DFT-PBE predicts that Be1 Cu3 S4 Y1 (Pc, monoclinic) has a volume per atom of 17.6 Å³ per atom.

DFT (r2SCAN) predicts that V2MnSi2 (P4/mbm) has a volume per atom of 13.0 Å³ per atom.

DFT-PBE gives Au1 Cs2 Sn2 (I-4, tetragonal) a volume per atom of 46.5 Å³ per atom.

DFT (r2SCAN) gives As1 Cs1 O8 V2 (P-3, trigonal) a volume per atom of 16.1 Å³ per atom.

r2SCAN+rVV10 gives Na3 Ni10 O20 (P-1, triclinic) a volume per atom of 11.5 Å³ per atom.

r2SCAN+D4 gives F3 P1 S1 (P-3m1, trigonal) a volume per atom of 21.5 Å³ per atom.

r2SCAN+rVV10 predicts that Cl2 In1 O2 Tl1 (Pmm2, orthorhombic) has a volume per atom of 20.1 Å³ per atom.

DFT (r2SCAN) gives Th3NbSn5 (P63/mcm) a volume per atom of 26.7 Å³ per atom.

DFT (r2SCAN) gives BaTiO3 (P63mc) a volume per atom of 13.3 Å³ per atom. In experiments on BaTiO3 (R3m), the volume is 12.84 Å³/atom (diffraction).

DFT (r2SCAN) gives Al2 Au2 Cd1 (P-4m2, tetragonal) a volume per atom of 23.3 Å³ per atom.

DFT (r2SCAN) predicts that Na2 P1 Pd1 (P6_3/mmc, hexagonal) has a volume per atom of 19.6 Å³ per atom.

r2SCAN+rVV10 predicts that Rb3AuGe4 (Pmmn) has a volume per atom of 32.3 Å³ per atom. In the lab, Rb3AuGe4 (Pmmn) shows a volume of 32.68 Å³/atom (diffraction).

r2SCAN+U predicts that RbCrHfF7 (Amm2) has a volume per atom of 15.0 Å³ per atom.

DFT (r2SCAN) gives LiVAlH6 (P-31c) a volume per atom of 8.1 Å³ per atom.

r2SCAN+rVV10 predicts that Mn1 O7 S1 V1 (P2_1, monoclinic) has a volume per atom of 13.7 Å³ per atom.

r2SCAN+rVV10 gives K2NiF4-type K2ZnF4 a volume per atom of 15.0 Å³ per atom. Experiment gives K2ZnF4 (I4/mmm) a volume of 15.42 Å³/atom (diffraction).